Simulation summary

InGaPSb (Pmm2)
functional: DFT (PBE)
formation energy per atom: -0.17 eV/atom

intermetallic LaCuGa₃ (I4̄m2)
functional: DFT (PBEsol)
electronic DOS in a window of about ±0.2 eV centered on the Fermi energy: 0.271 states/eV per atom

WSSe (P3m1), uniaxial [112̄0] strain of +0.75%
functional: PBE+D3(BJ)
a: 3.218 angstrom
c lattice constant: 24.89 angstrom
calculated density: 8.733 g/cm3
average nearest-neighbour interatomic distance: 2.460 angstrom
shortest W nearest-neighbour distance: 2.410 angstrom
maximum distance from W to its first-shell neighbors: 2.536 angstrom

Ge₂Bi₂Te₅ (Cm)
functional: revPBE
remark: doubtful: it includes the strain energy of another functional's geometry
formation energy per atom: -0.12 eV/atom
measured: Ge2Bi2Te5 (P-3m1): formation enthalpy -210 kJ/mol (powder, 298 K, EMF of concentration cells)

lanthanum nickel zinc sulfide (La₂NiZnS₆) (R3̄), at p = 1 GPa
functional: BLYP
DOS at EF: 0.376 states/eV per atom

PbGeSi₁₄ (P4̄2m)
functional: DFT (PBEsol)
formation energy per atom: 0.09 eV/atom

ZrNiSi2 (Pmc21)
functional: DFT (PBEsol)
volume: 14.7 A^3/atom

Ta3V3GaGe (R3)
functional: DFT (r2SCAN)
electronic DOS in a window of about ±0.2 eV centered on the Fermi energy: 1.394 states/eV per atom

γ-CuTi-type TiAg, at p = 1.5 GPa
functional: PET-OMat-S (machine-learned potential)
volume: 17.2 A^3/atom
measured: TiAg (P4/mmm) at ambient pressure: volume 17.17 Å³/atom (diffraction)

In₄AlN₄As (Imm2)
functional: rev-vdW-DF2
volume: 17.0 A^3/atom

In₂Te₃ (indium(III) telluride) (Imm2)
functional: PBE+D3(BJ)
volume: 35.3 A^3/atom
measured: In2Te3 (F-43m): volume 35.18 Å³/atom (diffraction)

intermetallic AlMoCo₄ (F4̄3m)
functional: EAM (force field)
volume: 13.3 A^3/atom

MgGe₂SiO₅ (P3m1)
functional: rVV10
remark: doubtful: the gap is so narrow that the bands may be inverted
me*: 0.72 mₑ

In₂O₃ (indium oxide) (P3₁21)
functional: PW91
remark: doubtful
mh* (harmonic average over directions): 2.013 mₑ

WVS₂Se₂ (P3m1), (0001) in-plane biaxial strain of +1%
functional: PBE+D3(BJ)
a: 3.248 angstrom
c lattice constant: 12.18 angstrom
calculated density: 6.817 g/cm3
average nearest-neighbour interatomic distance: 2.427 angstrom
shortest W nearest-neighbour distance: 2.416 angstrom
maximum distance from W to its first-shell neighbors: 2.538 angstrom

titanium niobium nitride (Ti₂NbN₃) (P3̄m1)
functional: PET-OMat-S (machine-learned potential)
C44: 168.7 GPa